## AlVO4 (P2/c)
HSE06 results
calculated band gap: 2.92 eV

## Ga3Al2Sb5 (gallium aluminum antimonide) (R3m, #160)
DD-r2SCANH results
calculated band gap: 0.95 eV
experiment: Al0.4Ga0.6Sb (alloy, F-43m): band gap = 1.16 eV (300 K, cast ingot, p-type 8.6e17 to 2.8e18 cm-3, optical)

## Sc3Ir3Rh3Al2Ga (Imm2, #44)
r2SCAN results
volume per atom: 14.9 Å^3/atom

## dicalcium cuprate (Immm, #71), [001] axis strained uniaxially by +1%
r2SCAN results
unit-cell parameter a: 3.242 Å
b: 3.769 Å
c lattice constant: 12.22 Å
volumetric mass density: 4.264 g/cc
⟨d_NN⟩: 2.057 Å
shortest O nearest-neighbour distance: 1.885 Å
experiment: Ca2CuO3 (Immm): a = 3.259, b = 3.779, c = 12.239 Å (diffraction, on the paper's own axes); unstrained Ca2CuO3 (Immm): density = 4.21 g/cm³ (single crystal, X-ray density)

## BaHfN2 (barium hafnium nitride) (I-42d, #122)
SevenNet-0+D3(BJ) (machine-learned potential) results
remark: without LO-TO splitting
highest Γ-point phonon frequency: 784 cm-1

## white tin (elemental tin), under biaxial strain of +1.2% in the (100) plane
r2SCAN results
volume per atom: 27.8 Å^3/atom
experiment: unstrained Sn (I41/amd): volume = 27.06 Å³/atom (298 K, diffraction)

## CsZnP (cesium zinc phosphide) (P63/mmc, #194)
PBEsol results
average electron effective mass: 0.33 m_e

## Pt-Rh compound PtRh (P-6m2, #187)
optB88-vdW results
remark: without LO-TO splitting
highest Γ-point phonon frequency: 205 cm-1

## AlBN2 (P3m1), -0.5% biaxial strain in the (0001) plane
rSCAN results
calculated band gap: 4.85 eV

## Cd4MgBeSe5Te (Cm, #8)
HSE06 results
volume per atom: 27.4 Å^3/atom

## Co3Ir3Ni2Si4 (cobalt iridium nickel silicide) (I-42m, #121)
r2SCAN results
density of states within about 0.4 eV of the Fermi energy: 0.788 states/eV per atom
maximum zone-centre vibrational frequency of the computational cell: 419.6 cm-1
enthalpy of mixing ΔH_mix from the P-4m2 end members Ir3NiSi2 and Co3NiSi2: 25.43 meV/atom

## AlTiPt6 (P4/mmm), on the lattice of MgTiPt6
r2SCAN+SOC results
density of states within about 0.2 eV of the Fermi energy: 0.483 states/eV per atom

## Ti2C (R-3m)
r2SCAN results
intrinsic resistivity at 300 K: 29.7 uOhm cm

## GaAlB2Sb4 (Pmm2, #25), under biaxial strain of +1% in the (001) plane
PBE0+SOC results
volume per atom: 23.4 Å^3/atom

## thortveitite-type manganese(II) diarsenate
PBEsol results
remark: not the ground state
lowest optical phonon frequency at Γ (imaginary shown as negative): -85.52 cm-1

## lithium zinc orthophosphate (I-4, #82), [100] axis strained uniaxially by +0.5%
r2SCAN+D3(BJ)-ATM results
average high-frequency dielectric constant: 2.594
orientationally averaged refractive index in the long-wavelength limit: 1.611

## Cd3Zn3Se5Te (P3m1)
evGW0@r2SCAN results
calculated lowest direct bandgap: 1.664 eV

## Sr2RuH6 (Fm-3m), +2% biaxial strain in the (001) plane
PET-MAD-S 1.6+D3(BJ) (machine-learned potential) results
volume per atom: 12.3 Å^3/atom
experiment: unstrained Sr2RuH6 (Fm-3m): volume = 12.19 Å³/atom (diffraction)

## Sr4SnSe5 (strontium tin selenide) (R-3m, #166)
r2SCAN results
volume per atom: 30.3 Å^3/atom

## L12 Au3Cu
MS0 results
volume per atom: 15.4 Å^3/atom
experiment: volume = 15.58 Å³/atom (diffraction)

## Ir2PtCuAl2 (C2)
PBEsol results
bulk modulus B_0: 236 GPa

## SrZn2Ge2 (strontium zinc germanide) (P-3m1, #164), with the lattice vectors of SrSn2Ge2
HSE06 results
calculated band gap: 0.00 eV
experiment: unstrained SrZn2Ge2 (I4/mmm): band gap = 0 eV (metallic, no gap)

## AuAs (gold arsenide) (Cmcm, #63)
LDA results
volume per atom: 20.9 Å^3/atom

## HfTiCN (Pmma, #51)
PBEsol results
elastic Debye temperature θ_D: 575.0 K

## Cu2SnS3 (Imm2), +2% biaxial strain in the (001) plane, other dimensions held
HISS results
remark: doubtful
calculated lowest direct bandgap: 1.068 eV

## RbKAuAs (rubidium potassium gold arsenide) (Ama2, #40)
SCAN+rVV10 results
calculated band gap: 1.18 eV

## TiSiC2 (P3m1, #156), at 6 GPa
r2SCAN results
volume per atom: 11.3 Å^3/atom

## ScAl3N4 (scandium aluminum nitride) (P3m1, #156)
LDA results
calculated lowest direct bandgap: 2.979 eV

## K2NiF4-type calcium orthosilicate, under biaxial strain of +2% in the (100) plane
r2SCAN results
strain energy E_s: 8.473 meV/atom
mean in-plane stress σ_∥ (positive = tensile): 6.193 GPa

## CaO2 (C2/c)
HSE06 results
unit-cell parameter a: 6.726 Å
b: 3.659 Å
c lattice constant: 7.003 Å
volumetric mass density: 3.134 g/cc
⟨d_NN⟩: 1.774 Å
average distance from Ca to its 8 nearest neighbors: 2.402 Å
experiment: CaO2 (I4/mmm): density = 3.23 g/cm³

## In5Br3I2 (C2/m, #12)
PET-OMAD-S (machine-learned potential) results
elastic Debye temperature θ_D: 97.36 K

## zinc diphosphide (Pna21, #33)
SCAN+rVV10 results
formation enthalpy: -0.29 eV per atom
experiment: ZnP2 (phase not stated): formation enthalpy = -101.7 kJ/mol, or -0.3513 eV/atom (298 K, relative to white phosphorus)